Calculated properties

orthorhombic Pb4SnTe5 (Immm), (100) surface, 6.8-Å-thick slab; HSE03 (remark: doubtful: the gap is so narrow that the bands may be crossed or inverted); calculated band gap 0.06 eV; vs experiment: Pb0.8Sn0.2Te (alloy, Fm-3m): band gap = 0.21 eV (300 K, p-type, near-surface region, from extrapolation of capacitance curve, electrolyte capacitance-voltage)
rhombohedral CoNiSn4 (R-3m), (11-20) surface, 8.7-Å-thick slab; r²SCAN+rVV10; calculated band gap 0.00 eV
Zr2Sn (I4/mcm), (101) surface, 4.4 Å film; HSE06 hybrid DFT; calculated band gap 0.00 eV
tetragonal CuO (copper(II) oxide) (I4/m); WC; calculated band gap 0.00 eV
monoclinic GaTaO4 (gallium tantalate) (C2/m), (110) surface, 7.2-Å-thick slab; HSE12s; calculated band gap 5.63 eV; vs experiment: bulk GaTaO4 (P2/c): band gap = 4.61 eV (powder, diffuse reflectance)
orthorhombic Sr3ZnIn (Cmcm), (001) surface, 5.6-Å-thick slab; HSE06 hybrid DFT; calculated band gap 0.00 eV
MgScZr, slab cut parallel to the (100) plane, about 8 Å thick, with cadmium in place of the outermost magnesium; r2SCAN meta-GGA; calculated band gap 0.00 eV
Sc4ZrAg5 (P4/mmm), (110) surface, 4.7 Å film; r2SCAN meta-GGA; calculated band gap 0.00 eV
Lu2ZrO5, slab cut parallel to the (001) plane, roughly 11 angstroms thick, using the ordered phase's crystallographic axes, outermost lutetium atoms replaced by scandium; r2SCAN meta-GGA; calculated band gap 3.93 eV
hexagonal LaRuIn (P-62m), (10-10) surface, 12.9-Å-thick slab; HSE06 hybrid DFT; calculated band gap 0.00 eV
trigonal KIrS2 (P-3m1), (11-20) surface, 11.0-Å-thick slab; r2SCAN meta-GGA; calculated band gap 0.63 eV
orthorhombic HfIrAl2 (Cmcm), (010) surface, 19.1-Å-thick slab; DFT (PBEsol); calculated band gap 0.00 eV